At the DD-r2SCANH with spin-orbit coupling level, tetragonal CsHS (I4/m) shows a theoretical bandgap of 5.85 eV.
At the r²SCAN level, K2CN2 (P21) shows a theoretical bandgap of 3.59 eV.
At the r²SCAN level, hexagonal Ti$_5$Si$_3$B (P6$_3$/mcm) shows a theoretical bandgap of 0.00 eV.
At the r2SCAN+rVV10 level, InGeBr3 (R3c) shows a theoretical bandgap of 1.34 eV.
According to r²SCAN, M-Nb2O5 (I4/mmm) has a theoretical bandgap of 1.98 eV. Experimentally, Nb2O5 (phase not stated) has a band gap of 3.4 eV (approximate).
According to PBE0, HF (Cmc21) has a theoretical bandgap of 11.00 eV.
According to HSE06, rhombohedral Li$_2$GeTeO$_6$ (R3) has a theoretical bandgap of 4.97 eV. Experimentally, it has a band gap of 4.65 eV (powder, diffuse reflectance).
According to HSE06, monoclinic TeO$_2$ (P2$_1$) has a theoretical bandgap of 4.70 eV. In experiments on TeO2 (P43212), the band gap is 3.69 eV (powder, 295 K, diffuse reflectance).
At the GW (G₀W₀@r2SCAN) level, rock-salt BaSe (Fm-3m) (start: r²SCAN) shows a theoretical bandgap of 3.59 eV. Experimentally, it has a band gap of 3.7 eV.
At the DD-r2SCANH with spin-orbit coupling level, Ba(ClO2)2 (C2) shows a theoretical bandgap of 5.89 eV.
According to HSE06, triclinic K$_3$Si$_3$B$_2$O$_{10}$Cl (P1) has a theoretical bandgap of 6.68 eV.
At the HSE06 level, tetragonal SrTa$_2$Cl$_{12}$ (I-42d) shows a theoretical bandgap of 4.02 eV.
At the HSE06 level, sulvanite-type Cu$_3$VTe$_4$ shows a theoretical bandgap of 1.15 eV.
According to r²SCAN, monoclinic Si$_2$B$_3$O$_4$N$_3$ (Cm) has a theoretical bandgap of 4.81 eV.
According to GGA-PBEsol, rhombohedral Th$_2$SiP (R-3m) has a theoretical bandgap of 0.00 eV.
At the r²SCAN level, rhombohedral LiZnSi$_2$P (R3m) shows a theoretical bandgap of 0.40 eV.
According to GW (G₀W₀@r2SCAN), tetragonal CsBrF (I4/mmm) has a theoretical bandgap of 5.54 eV.
According to HSE06, orthorhombic FeTeSe (Pmn2$_1$) has a theoretical bandgap of 1.32 eV.
According to r2SCAN+rVV10, rhombohedral LiLaS$_2$ (R-3m) has a theoretical bandgap of 2.48 eV.
At the GW (G₀W₀@r2SCAN) level, trigonal Cs$_2$LaAcO$_4$ (P-3m1) shows a theoretical bandgap of 4.70 eV.
At the r2SCAN+rVV10 level, orthorhombic KAuTe (Cmcm) shows a theoretical bandgap of 1.97 eV.
At the HSE06 level, orthorhombic GaAsO$_4$ (C222$_1$) shows a theoretical bandgap of 5.41 eV.
At the HSE06 level, monoclinic BiBr (C2/m) shows a theoretical bandgap of 0.87 eV.
At the HSE06 level, monoclinic Ca$_3$Rh$_2$O$_6$ (C2/m) shows a theoretical bandgap of 3.33 eV.